crystal, symmetry, case, functional, remark, result, lab value
monoclinic Mo₂WN₃, "C2/m, monoclinic", "C2/m-ordered, unlike-pair fraction 33%", PBEsol, -, density of states within about 0.4 eV of the Fermi level 0.452 states/eV per atom, -
hexagonal MoWS₂Te₂, "P6̄m2, hexagonal", -, optB88-vdW, -, volume 22 Å³/atom, -
rhombohedral MgSiO₃, "R32, rhombohedral", -, HSE06@PBE, -, calculated band gap 7.1 eV, "MgSiO3 (enstatite, Pbca): band gap 8.8 eV (300 K, normal-incidence specular reflectance)"
cubic MgY, "Pm3̄m, cubic", in the YZn lattice, PBE, without LO-TO splitting, highest zone-center phonon 276 cm-1, -
SnSi3, P3m1, at 2 GPa, PBEsol, -, change in volume -2.506 %, -
monoclinic SnTiS₄, "Pc, monoclinic", -, LDA, -, volume 18 Å³/atom, -
2H-GaS, -, "under biaxial strain of -2.25% in the (0001) plane, other dimensions fixed", MACE-MPA-0+D3(BJ) (machine-learned potential), -, lowest optical phonon at the zone centre (negative if imaginary) 24.37 cm⁻¹, -
tetragonal SnHf₃O₈, "I4̄2m, tetragonal", -, MACE-MPA-0 (machine-learned potential), -, volume 11 Å³/atom, -
monoclinic TiZrHf₂O₈, "Pm, monoclinic", -, PBEsol, -, volume 11 Å³/atom, -
monoclinic V₂NiLi₆F₁₈, "C2/m, monoclinic", -, r2SCAN, -, largest spin moment on one atom 1.960 μB, -
monoclinic NiCuLuO₄, "C2/c, monoclinic", -, PBE+U, -, volume 11 Å³/atom, -
C, -, "atomically thin sheet, biaxially strained in plane by -3%", PET-MAD-S 1.6 (machine-learned potential), -, "energy relative to the unstrained cell 67.91 meV/atom; mean in-plane stress, positive in tension -15.76 N/m", -
hexagonal WSeS, "P6̄m2, hexagonal", -, PBE+D3(BJ), -, formation energy -0.8 eV/atom, -
rhombohedral NbTaLi₂O₆, "R3̄, rhombohedral", "+2% [112̄0] uniaxial strain, lateral dimensions fixed", PBEsol, -, calculated band gap 2.8 eV, -
Pd2Au, Cmcm, -, optB88-vdW, -, volume 16 Å³/atom, -
orthorhombic Ti₃ZrSi₄, "Pmmm, orthorhombic", under uniaxial strain of +1% in the [100] direction, LDA, -, density of states within about 0.2 eV of the Fermi level 0.572 states/eV per atom, -
rhombohedral ZnMgO₂, "R3̄m, rhombohedral", under uniaxial strain of -1% in the [112̄0] direction, MACE-MPA-0 (machine-learned potential), -, lowest optical phonon at the zone centre (negative if imaginary) 102.7 cm⁻¹, -
monoclinic TaTi₇SiC₃, "Cm, monoclinic", under +3% shear between [001] and [010], PBE, -, calculated band gap 0.0 eV, -
GeBi2Te4, -, sheet, PBE, -, electron effective mass 0.09 m_e, -
SnGe, Pmma, -, PW91, -, density of states within about 0.4 eV of the Fermi level 0.143 states/eV per atom, -
hexagonal WP, "P6̄m2, hexagonal", biaxially strained by -3% in the (0001) plane, PBE, -, lowest optical phonon at the zone centre (negative if imaginary) 404.5 cm⁻¹, -
γ-TiAl, P4/mmm, -, SCAN, -, lowest optical phonon at the zone centre (negative if imaginary) 241.9 cm⁻¹, -
tetragonal Bi₄Au₂YLa, "P4mm, tetragonal", under uniaxial strain of +2% in the [100] direction, PBEsol, -, volume 26 Å³/atom, -
trigonal Gd₂O₃, "P3̄m1, trigonal", in the La₂O₃ lattice, MACE-MPA-0+D3(BJ) (machine-learned potential), without LO-TO splitting, highest zone-center phonon 414 cm-1, "unstrained Gd2O3 (Ia-3): highest zone-centre phonon 569 cm⁻¹ (powder, Raman)"
Ga₂S₃, -, atomically thin sheet, SCAN, -, calculated smallest direct gap 1.121 eV, -
trigonal Al₃P₂As, "P3m1, trigonal", under +1.12% shear between [112̄0] and [11̄00], PBEsol, -, calculated band gap 1.2 eV, -
rhombohedral ZnSnSeTe, "R3m, rhombohedral", -, PBE+D3(BJ), -, lattice constant a 4.185 Å; lattice constant c 23.60 Å; density 5.437 g/cm³; mean distance to the nearest neighbour 2.651 Å, -
hexagonal NaSb, "P6₃/mmc, hexagonal", starting model isostructural with NiAs, PBEsol, -, energy relative to the P21/c structure 502.9 meV/atom, -
monoclinic Hf₃WO₈, "P2/m, monoclinic", -, PBEsol, -, density of states within about 0.4 eV of the Fermi level 0.404 states/eV per atom, -
trigonal W₂Se₃Te, "P3̄m1, trigonal", -, PBE+D3(BJ), -, bulk modulus 56 GPa, -
orthorhombic ZrHfSe₄, "Pmmn, orthorhombic", -, HSE06@PBE, -, calculated band gap 1.1 eV, -
tetragonal NbLuO₄, "P4̄m2, tetragonal", -, MACE-MPA-0 (machine-learned potential), -, volume 11 Å³/atom, -